Calculated properties

[SCAN] Ta₂Co (space group I4/mcm): electronic DOS in a window of about ±0.2 eV centered on the Fermi energy = 0.869 states/eV per atom
[evGW0@r2SCAN] GaAl₂Sb₃ (space group C222₁): calculated minimum direct energy gap = 1.521 eV
[LDA] CdSnZn2Te4 (space group C2/m) (remark: doubtful: it includes the strain energy of another functional's geometry): E_form = -0.2 eV per atom
[BLYP] BaLiSi (space group P6₃/mmc) (remark: without LO-TO splitting): highest phonon wavenumber at q = 0 (without LO–TO splitting) = 281 cm-1
[r2SCAN] ZnSc₂In (space group Cmcm): E_form = -0.5 eV per atom
[HSE06] titanium dioxide (space group Pna2₁): volumetric mass density = 1.849 g/cm^3, mean nearest-neighbor separation = 1.799 Å, unit-cell edge length a = 5.877 Å, lattice constant b = 8.311 Å, c lattice constant = 5.876 Å, average distance from the Ti site to its 4 nearest neighbors = 1.799 Å; vs experimental value: TiO2 (rutile, P42/mnm): density = 4.2 g/cm³ (specific gravity)
[LMBJ] CsZnAs (space group P4/nmm): calculated energy band gap = 0.6 eV
[PBEsol] hexagonal molybdenum phosphide, +3% biaxial strain parallel to (112̄0), zero out-of-plane strain: electronic DOS in a window of about ±0.2 eV centered on the Fermi energy = 0.420 states/eV per atom, average vF = 5.880 10⁵ m/s, strain energy per atom = 44.77 meV per atom, ⟨σ∥⟩ (tension positive) = 15.79 GPa
[PET-OMAD-S (machine-learned potential)] Al₇As₂Sb₅ (space group R3m) (remark: without LO-TO splitting): highest phonon wavenumber at q = 0 (without LO–TO splitting) = 351 cm-1
[PBEsol] SrZn₂O₃ (space group Cmmm): conduction-band effective mass = 0.32 m₀
[r2SCAN] LaCuAl₂Ga (space group I4mm), (001) in-plane biaxial strain of -1.5%: strain along the (001) plane normal = 1.524 %
[PET-MAD-S 1.6+D3(BJ) (machine-learned potential)] ScGaAlN₃ (space group I4mm), (110) in-plane biaxial strain of +1.5%: strain energy per atom = 5.770 meV per atom, ⟨σ∥⟩ (tension positive) = 6.075 GPa
[PET-MAD-S 1.6 (machine-learned potential)] Pt₃CuAl₂ (space group P3m1), (0001) in-plane biaxial strain of +3.6%: lowest zone-centre optic mode frequency (negative when imaginary) = 43.93 cm-1
[WC] CaMg₂PAs (space group P3m1): hole effective mass mh* harmonically averaged over directions = 0.290 m₀
[r2SCAN+SOC] ZrCuIn (space group P63mc): volume = 19 Å³ per atom
[LDA+SOC] YCo₄Ga (space group F4̄3m): electronic DOS in a window of about ±0.2 eV centered on the Fermi energy = 1.543 states/eV per atom, max. atomic spin moment ms = 1.037 μ_B, max. abs. orbital moment on a single atom = 0.087 μ_B; vs experimental value: YCo4Ga (alloy, P6/mmm): ordered moment = 1.6 μB (for Co, 2 K, powder neutron diffraction)
[LDA] Mg3CdZr4Zn4 (space group I4mm): electronic DOS in a window of about ±0.4 eV centered on the Fermi energy = 0.573 states/eV per atom
[r2SCAN] Li2BeS2 (space group Ibam): conduction-band effective mass = 0.81 m₀
[r2SCAN] Ta3NbCN3 (space group Pm): E_form = -1.1 eV per atom
[HSE06] Sn₂GeSiO₈ (space group Cmm2): calculated energy band gap = 3.5 eV
[PBEsol] NbNiAg (space group P6₃/mmc): bulk modulus K = 189 GPa
[PBEsol] rock salt indium nitride (space group Fm3̄m), +3% strain applied along the [110] axis (remark: without LO-TO splitting): highest phonon wavenumber at q = 0 (without LO–TO splitting) = 323 cm-1; vs experimental value: InN (F-43m): highest zone-centre phonon = 457 cm⁻¹ (film, Raman scattering)
[r2SCAN] RbKSe6 (space group C2/m): electronic DOS in a window of about ±0.2 eV centered on the Fermi energy = 0.919 states/eV per atom
[MACE-MPA-0 (machine-learned potential)] MgLa₂HfO₆ (space group C2/m) (remark: without LO-TO splitting): highest phonon wavenumber at q = 0 (without LO–TO splitting) = 679 cm-1
[r2SCAN+rVV10] NaAgPtCl₆ (space group P312): volume = 24 Å³ per atom
[PBEsol] InMoO₄F (space group C2/m): volume = 18 Å³ per atom
[SevenNet-l3i5 (machine-learned potential)] NbCr2C2 (space group R-3m) (remark: without LO-TO splitting): highest phonon wavenumber at q = 0 (without LO–TO splitting) = 687 cm-1
[PET-OMat-S (machine-learned potential)] ZnCd₃Sb₈ (space group P1): transverse sound velocity vt of the polycrystalline aggregate = 1.673 km s⁻¹, Debye temperature (elastic) = 168.2 K
[r2SCAN] MoNb₂TaC₄ (space group Pmm2): E_form = -0.5 eV per atom
[r2SCAN] tantalum hemicarbide (space group R3̄m), with the lattice vectors of Hf₂C: electronic DOS in a window of about ±0.2 eV centered on the Fermi energy = 0.612 states/eV per atom, average vF = 2.840 10⁵ m/s
[r2SCAN] CsGaSe2 (space group C2/c) (remark: doubtful): conduction-band effective mass = 0.69 m₀
[HSE06] RuPt3 (space group Pmmm): calculated energy band gap = 0.0 eV